HSE06+D3(BJ) predicts that Ga$_{2}$SeS (space group R3m, #160) (+1% uniaxial strain parallel to [1$\bar{1}$00]) (remark: without LO-TO splitting) has a maximum zone-center phonon frequency (no LO-TO splitting) of 356 cm⁻¹. In the lab, unstrained GaSe0.5S0.5 (alloy, layered hexagonal, P63/mmc) shows a highest zone-centre phonon of 340 cm⁻¹ (Raman spectroscopy).
PET-MAD-S 1.6 (machine-learned potential) predicts that Ga$_{6}$P$_{3}$Sb$_{2}$As (space group Cm, #8) has a bulk elastic modulus of 64 GPa.